Calculated properties

NbB4 (P63/mmc, hexagonal); PET-OMAD-S (machine-learned potential) (remark: without LO-TO splitting); top zone-centre optical mode 906 cm⁻¹
NbRh (P21/m, monoclinic); r²SCAN; intrinsic resistivity at 300 K 21.9 μΩ cm
Ti5Cu3 (P-4m2, tetragonal); GGA-PBEsol; lowest Γ-point phonon frequency excluding acoustic modes (imaginary reported as negative) 113.5 cm⁻¹
SrGa4O7 (C2/c); SCAN0; computed smallest direct gap 5.365 eV
Sr4Ag2N (I4/mmm, tetragonal); r²SCAN; computed VBM–CBM gap 0.00 eV
ordered MgSe0.75S0.25 (Pm-3m, cubic); LDA; average volume per atom 19.4 Å3/atom
ordered Ta0.5Nb0.5Co3 (Fm-3m, cubic); GGA-PBEsol; computed VBM–CBM gap 0.00 eV
AgHgPO4 (Pc, monoclinic); r²SCAN+D3(BJ)-ATM (remark: doubtful); mh* (harmonic average over directions) 3.144 mₑ
Cs2Rb2BeAs2 (R-3m); GGA-PBEsol; formation energy from the elements -0.38 eV/atom
CaZr2TeO8 (Cmmm, orthorhombic); HSEsol; computed smallest direct gap 4.507 eV; mh* (harmonic average over directions) 2.059 mₑ; G_Hill 90.98 GPa; VRH Young's modulus 236.1 GPa; Poisson's ratio (Hill) 0.298; aggregate compressional wave velocity VP 7.718 km s⁻¹
MgScCu (I4mm); HSE; formation energy from the elements -0.13 eV/atom
Ba2SrRuO6 (I4/m, tetragonal); SOGGA11 (remark: not the ground state); net magnetic moment μ 0.20 Bohr magnetons per atom
Cs2LuAgBr6 (Fm-3m, cubic); MACE-MPA-0 (machine-learned potential) (remark: without LO-TO splitting); top zone-centre optical mode 174 cm⁻¹
Pd3AlGa2O6 (C2/m); RPA@r²SCAN; mixing enthalpy with respect to R-3m PdGaO2 and R-3m PdAlO2 -7.160 meV per atom
hafnium ditelluride (P63mc, hexagonal); N12; density of states within about 0.2 eV of the Fermi energy 0.295 states/eV per atom
Al2SSe2 (Imm2, orthorhombic), at the lattice parameters of Ga2SSe2; r²SCAN; lowest Γ-point phonon frequency excluding acoustic modes (imaginary reported as negative) 96.30 cm⁻¹
MnCo2In3 (P4/mmm, tetragonal); HSEsol; net magnetic moment μ 1.20 Bohr magnetons per atom
ZrTiGe (P4/nmm, tetragonal); HSE; density of states within about 0.4 eV of the Fermi energy 0.607 states/eV per atom
indium arsenate (Cmcm, orthorhombic); GGA-PBEsol; formation energy from the elements -1.45 eV/atom; vs experimental value: InAsO4 (phase not stated): formation enthalpy = -233.8 kcal/mol (298 K)
Sr2IrH5 (I4mm, tetragonal), +1.2% [001] uniaxial strain; PET-OMAD-S (machine-learned potential) (remark: without LO-TO splitting); top zone-centre optical mode 1923 cm⁻¹
MgBeGe2P4 (I-4, tetragonal), (001) in-plane biaxial strain of -3.6%, no out-of-plane cell relaxation; vdW-DF3-opt2; strain energy per atom 29.39 meV per atom; average in-plane stress (tensile positive) -7.141 GPa
Ba2Al4Si3Ge (P-4m2, tetragonal); r²SCAN; density of states within about 0.2 eV of the Fermi energy 0.330 states/eV per atom
BaLa2Se3 (P-3m1, trigonal); GGA-PBEsol; B0 63 GPa
IrRhCdAl (F-43m, cubic); r²SCAN; density of states within about 0.2 eV of the Fermi energy 0.289 states/eV per atom; Fermi velocity averaged over the Fermi surface 8.089 10⁵ m/s
RbLiGa2S4 (I-4, tetragonal), +2% equibiaxial strain in (100); GGA-PBEsol; lowest Γ-point phonon frequency excluding acoustic modes (imaginary reported as negative) 50.32 cm⁻¹
GeHfO4 (C2221); SevenNet-l3i5 (machine-learned potential); average volume per atom 25.6 Å3/atom; vs experimental value: GeHfO4 (I41/a): volume = 10.34 Å³/atom (diffraction)
Ti6RuAlC4 (P-6m2, hexagonal); LAK; density of states within about 0.4 eV of the Fermi energy 0.360 states/eV per atom
Al4TiGeO10 (Amm2); GGA-PBEsol; average electron effective mass 4.15 mₑ
lead sulfide (P21/m, monoclinic), 3 GPa; GGA-PBEsol (remark: doubtful); low-frequency dielectric constant 33.0; vs experimental value: PbS (Fm-3m) at ambient pressure: static permittivity = 169 (298 K)
SrCaPd2O6 (Amm2, orthorhombic); SevenNet-0+D3(BJ) (machine-learned potential) (remark: doubtful: it relaxed to a cell whose proportions differ from the given one's by over 8%); formation energy from the elements -1.53 eV/atom
CaCuAl (P4/nmm, tetragonal); HSE; formation energy from the elements -0.25 eV/atom
LaFe2SiP (I4mm, tetragonal); HSE; elastic stiffness constant C33 141.2 GPa; elastic stiffness constant C44 106.8 GPa; Poisson's ratio (Hill) 0.190; aggregate compressional wave velocity VP 6.289 km s⁻¹; transverse wave speed cT in a polycrystalline solid 3.892 km s⁻¹; Debye temperature (elastic) 512.5 K